Computed values

Experiment gives unstrained RbCl (Fm-3m) a volume of 35.60 Å³/atom (diffraction). According to rSCAN, B2 RbCl ((110) in-plane biaxial strain of +1.2%) has a volume of 30.5 Å³/atom.

At the PET-OMat-S (machine-learned potential) level, NbVAsP [Imm2] shows a volume of 15.8 Å³/atom.

As measured, ZrO2 (tetragonal, P42/nmc) at ambient pressure has a = 5.11 Å (face-centred fluorite-type cell) and a density of 6.13 g/cm³. At the PBEsol level, ZrO2 [P42/nmc] (at 1.5 GPa) shows a lattice constant a of 3.579 Å, a lattice constant c of 5.156 Å, a density of 6.194 g/cm³, a mean distance to the nearest neighbour of 2.076 Å, a shortest distance from O to its first shell of neighbours of 2.076 Å and a longest distance from O to its first shell of neighbours of 2.076 Å.

According to PBEsol, CuRuRhNi intermetallic [F-43m] has a theoretical band gap of 0.00 eV.

At the PBEsol level, W3Mn intermetallic [Pm-3n] (remark: doubtful) shows an energy of formation of 0.09 eV/atom.

According to PBE, InScO3 (indium scandium oxide) [R-3c] (remark: without LO-TO splitting) has a top optical phonon of 617 cm-1.

According to WC, CoCu intermetallic [P-6m2] ((10-10) in-plane biaxial strain of +1.6%) has a net moment of 0.81 μB/atom.

At the r2SCAN level, FePtNi6 [Pmm2] (remark: doubtful: it includes the strain energy of another functional's geometry) shows an energy of formation of -0.06 eV/atom.

At the PW91 level, Co3NiGeSi3 [R3] (at the lattice parameters of Co3PtGeSi3) shows a theoretical band gap of 0.00 eV.

According to LDA, TaNb3As2P2 [Cm] (remark: doubtful: it includes the strain energy of another functional's geometry) has an energy of formation of -0.89 eV/atom.

According to PET-OMAD-S+D3(BJ) (machine-learned potential), Hg3SeTe2 [P3m1] has an energy of formation of -0.06 eV/atom.

At the PBE level, Nb2WCrN4 [Amm2] (remark: doubtful: it includes the strain energy of another functional's geometry) shows an energy of formation of -0.96 eV/atom.

At the optB86b-vdW level, Ge2SiN4 [Cc] shows a theoretical smallest direct gap of 2.481 eV.

According to SevenNet-0 (machine-learned potential), BaAg2Se2 [I4/mmm] (+2% biaxial strain in the (001) plane) has a volume of 25.9 Å³/atom.

At the PBEsol level, RuCoIrPtSi8 [Pmm2] shows a density of 7.365 g/cm³, a mean distance to the nearest neighbour of 2.359 Å, a lattice constant a of 3.857 Å, a lattice constant b of 5.931 Å, a lattice constant c of 7.609 Å and a mean distance from the Pt site to its 8 nearest neighbours of 2.506 Å.

According to r2SCAN, RbVReO6 (rubidium vanadium rhenium oxide) [Ima2] has a theoretical gap between filled and empty bands at the mesh's k-points, which can be wider than the band gap (0 if under 0.1 eV) of 0.39 eV.